Computed values

Ba2HF3 (space group R3m), (11-20) surface, 8.7 Å film
functional: PBE0@PBE
E_vac − E_VBM: 5.26 eV

MnFePdNi (110) (space group P4mm), 7.6 Å film
functional: SevenNet-0 (machine-learned potential)
E_surf: 1.21 J/m^2

Al4TeSeS2 (space group P3m1), Sn substituting for Al (site 3 of 4), 1 in 16
functional: PBE+rVV10L
remark: doubtful: it includes the strain energy of another functional's geometry
substitutional energy: 1.70 eV

TiSnS4, (110) thin film, about 8 Å thick (on the ordered crystal's own axes), with Se for the outermost S
functional: HSE06
calculated energy band gap: 1.35 eV

Ge5SiAsP5, 2D sheet
functional: PBE
lattice parameter a: 3.658 Å
cell length b: 21.46 Å
vertical distance between the top and bottom atoms: 5.008 Å

SD-Li2PNO2, Si substituting for P, 1 in 6
functional: PET-OMat-S (machine-learned potential)
substitutional energy: 0.55 eV

Ba3BAsO3 (space group P63/mmc), F substituting for O, 16.7% F
functional: PBE
remark: doubtful: the moment doesn't fit the electron count, so bands are partly filled on this k-mesh
calculated max. energy gap near E_F: 1.325 eV
calculated ε(lowest unoccupied) − ε(highest occupied): 0.000 eV

Ge2InSbSe5 (space group P3m1), neutral Ge self-interstitial, 36-atom cell
functional: r2SCAN0
remark: doubtful
total spin moment per cell: 0.499 μB
maximum spin magnetic moment on a single atom: 0.076 μB

Au3AgIn (11-20) (space group P3m1), 6.9 Å film
functional: PET-OMat-S (machine-learned potential)
E_surf: 0.63 J/m^2

BN (space group P-6m2), O substituting for N (site 1 of 2), 1 in 18
functional: vdW-DF
calculated max. energy gap near E_F: 3.944 eV
calculated ε(lowest unoccupied) − ε(highest occupied): 0.000 eV
measured: undoped BN (P-6m2): optical gap 6.04 eV (deep-UV cryogenic micro-photoluminescence of the exciton)

PtSSe (space group P-3m1), neutral Pt interstitial, 24-atom cell, from the pure elements
functional: PET-OMAD-S (machine-learned potential)
remark: doubtful: it includes the strain energy of another functional's geometry
formation energy E_f: 1.87 eV

gallium arsenide (GaAs), (110) surface plane, 10.0 Å film
functional: HSE06
E_vac − E_VBM: 5.32 eV
measured: ionisation energy 5.56 eV ((110) face)

lutetium fluoride (LuF3) (space group P-3m1)
functional: r²SCAN
lattice parameter a: 3.872 Å
lattice constant c: 4.283 Å
density ρ: 6.926 g/cm³
⟨d_NN⟩: 2.213 Å
shortest interatomic distance: 2.141 Å
measured: LuF3 (orthorhombic, Pnma): density 8.29 g/cm³

MgCdZn2O4 (space group Pm), neutral H interstitial defect, 32-atom cell, from the pure elements
functional: PBEsol+D3
remark: doubtful: it includes the strain energy of another functional's geometry
formation energy E_f: 0.16 eV

ScZrGa2 (space group Pmmm)
functional: PBEsol
N(E) within ~0.2 eV of E_F: 0.796 states/eV per atom
average Fermi velocity: 3.426 10⁵ m/s

LiNbO3-type lithium tantalate, neutral antisite Ta on the Li sublattice, 40-atom cell
functional: PBEsol
average outward movement of the atoms coordinating the defect site: 0.009 Å
largest host-atom relaxation distance: 0.177 Å